Simulation summary

PBEsol, for the best-conducting or the mean polarisation gives B2 N2 Zn1 in P-3m1 (wavelength: 633, thickness: 10) a first plasmon energy Ep (best-conducting or mean polarisation) of 1.64 eV.
r2SCAN+rVV10 predicts that C2 Mg2 Th1 in P-3m1 has an E_form of -0.11 eV/atom.
r2SCAN+rVV10 predicts that Hf1 Rb1 S2 in P63/mmc has a minimum plasma energy over polarizations of 1.22 eV, a solar absorptance αs (flat surface) of 59 %, a plasmonic FOM (−Re ε/Im ε) at 633 nm of 0.00 and a reflectance (633 nm) of 11 %.
r²SCAN gives Bi1 Dy1 Li1 Pd1 in F-43m an E_form of -0.62 eV/atom.
r2SCAN+rVV10 predicts that Al2 I1 Li1 Se3 in Cm (remark: without LO-TO splitting) has a highest Γ-point phonon frequency of 419 1/cm.
r²SCAN predicts that Br1 C1 La2 in R-3m has an rms Fermi velocity of 4.80 10⁵ m/s and a ratio of the second-smallest to the smallest plasma frequency of 3.4.
Experiment gives GeAs (monoclinic layered, C2/m) a band gap of 0.8 eV (single crystal, 77 K, scanning tunnelling spectroscopy). r2SCAN+rVV10 gives tetragonal germanium arsenide a calculated band gap of 0.00 eV.
BEEF-vdW predicts that Mg3 Mo1 O6 in R3 has an E_form of -2.44 eV/atom.